Computed values

DFT (LDA) predicts that Hf3S2Se2Te2 (space group P3m1) has a calculated band gap of 0.0 eV.

DFT-r2SCAN predicts that BiVSe4 (space group Pnna, no. 52) has a density of states within about 0.4 eV of the Fermi level of 0.525 states/eV per atom, a spin polarisation near the Fermi level of 19.78 % and a largest spin moment on one atom of 1.442 μB.

DFT-PBEsol predicts that W5Co (space group Cmmm, no. 65) (uniaxial [100] strain of -0.75%) has a lattice constant a of 4.318 Å, a lattice constant b of 13.03 Å, a lattice constant c of 3.174 Å, a density of 18.19 g/cm³, a mean distance to the nearest neighbour of 2.658 Å and a shortest distance from Co to its first shell of neighbours of 2.663 Å.

DFT-PBEsol gives Co2Pt4AuCu (space group P4mm, no. 99) a density of states within about 0.2 eV of the Fermi level of 0.883 states/eV per atom, a spin polarisation near the Fermi level of -47.64 %, a shear modulus (Hill average) of 81.81 GPa, a Young's modulus (Hill average) of 220.1 GPa, an elastic constant C11 of 407.4 GPa and an elastic constant C12 of 129.4 GPa.

rev-vdW-DF2 predicts that Ta2MnS2Se4 (space group P3m1) (no spin) has a volume of 20 Å³/atom.

r2SCAN+D3(BJ) predicts that C10H2F4O2Se (space group P-1, no. 2) has a calculated smallest direct gap of 3.295 eV.

DFT-r2SCAN gives Tl2O6BrCl (space group R3m) a volume of 18 Å³/atom.

DFT-PBEsol gives Y2Mn3CoSi4 (space group P-4m2, no. 115) an energy of formation of -0.7 eV/atom.

DFT-r2SCAN predicts that SrO2 (space group I4/mmm, no. 139) (uniaxial [100] strain of +2%) has a calculated smallest direct gap of 3.394 eV.

DFT-r2SCAN predicts that In2CO (space group R-3m, no. 166) (+1.6% isotropic strain within the (0001) plane) has a volume of 15 Å³/atom.

MACE-MPA-0 (machine-learned potential) gives Ga3Al4P6As (space group R3m, no. 160) a volume of 21 Å³/atom.

DFT-PBEsol predicts that Ti2Mn2Ir2GaAl (space group P-4m2, no. 115) has a lowest optical phonon at the zone centre (negative if imaginary) of 112.5 cm⁻¹.

r2SCAN-L gives AuAl8 (space group I4/mmm) (+0.75% biaxial strain in the (100) plane) a density of states within about 0.2 eV of the Fermi level of 0.330 states/eV per atom.

MACE-MPA-0 (machine-learned potential) predicts that CaCu2Ga (space group R-3m, no. 166) has a lowest optical phonon at the zone centre (negative if imaginary) of 58.86 cm⁻¹.

N12-SX predicts that ilmenite-type ZnGeO3 (space group R-3) has a calculated smallest direct gap of 4.801 eV.

PET-MAD-S 1.6 (machine-learned potential) gives CuGeNS (space group R3m, no. 160) a volume of 20 Å³/atom.

DFT-PBEsol predicts that Si5Ge4Sn (space group Imm2, no. 44) (uniaxial [001] strain of +2.4%) (remark: doubtful: the gap is so narrow that the bands may be crossed or inverted) has a calculated band gap of 0.1 eV.

PET-OMat-S (machine-learned potential) gives Cs2RbRuF6 (space group I4/m, no. 87) a volume of 21 Å³/atom.

DFT-r2SCAN gives ScHfN (space group P-6m2) (at 7.5 GPa) a volume of 15 Å³/atom.

EAM (force field) predicts that Fe6PtPd (space group Fm-3m, no. 225) has a lowest optical phonon at the zone centre (negative if imaginary) of 72.99 cm⁻¹.

rMS-RPBEl gives NaAu3MnTe4 (space group P-43m, no. 215) (with the lattice vectors of NaAu3TiTe4) (remark: doubtful) a density of states within about 0.2 eV of the Fermi level of 0.447 states/eV per atom.

r2SCAN+D3(BJ) gives NpO2F2 (space group R-3m, no. 166) a net moment of 0.2 μB/atom.

SG4 predicts that Pb2SeS3 (space group Pmc21, no. 26) has a reflectance at 589 nm of 41.41 %, a refractive index at 589 nm of 3.983, an extinction coefficient at 589 nm of 1.536, a refractive index at 193 nm of 1.330 and an extinction coefficient at 193 nm of 1.922.

DFT-PBEsol predicts that TiCu2Al (space group P4/mmm, no. 123) has a bulk modulus of 138 GPa.

DFT-PBEsol gives NbCu7 (space group Fm-3m, no. 225) (-0.8% isotropic strain within the (001) plane) (remark: doubtful: a missing or small moment may come from starting with too little spin, or none) a net moment of 0.0 μB/atom.

PET-OMAD-S (machine-learned potential) gives Ti5WZn2 (space group I4/mmm, no. 139) a volume of 15 Å³/atom.

DFT-PBEsol predicts that NbNi2 (space group Fd-3m, no. 227) (under biaxial strain of +1.6% in the (001) plane, other dimensions fixed) has a density of states within about 0.2 eV of the Fermi level of 1.718 states/eV per atom, an energy relative to the unstrained cell of 9.142 meV/atom and a mean in-plane stress, positive in tension of 7.552 GPa.

OFR2 gives Zr5Tl (space group Cmmm) (+2.4% biaxial strain in the (010) plane, other dimensions held) a density of states within about 0.2 eV of the Fermi level of 1.266 states/eV per atom.

DFT-r2SCAN predicts that MnNi3S4 (space group P-43m) has an energy of formation of -0.5 eV/atom.

HISS predicts that Ta2MoWSi2C6 (space group Cm, no. 8) (-1.2% isotropic strain within the (001) plane) has a calculated band gap of 0.0 eV.

DFT (LDA) predicts that fct PtCo (remark: not the ground state) has a density of states within about 0.4 eV of the Fermi level of 1.647 states/eV per atom, a largest spin moment on one atom of 1.281 μB, a magnetocrystalline anisotropy (positive for an easy axis) of -0.051 meV/atom, a magnetocrystalline anisotropy per volume (positive for an easy axis) of -0.659 MJ/m³ and an orbital moment of the most magnetic element of 0.043 μB. As measured, it has an ordered moment of 1.7 μB (for Co, on a powder) and a magnetic anisotropy constant of 4.9 MJ/m³.

DFT-r2SCAN predicts that AuSnSb (space group F-43m, no. 216) (remark: doubtful) has a density of states within about 0.2 eV of the Fermi level of 0.329 states/eV per atom.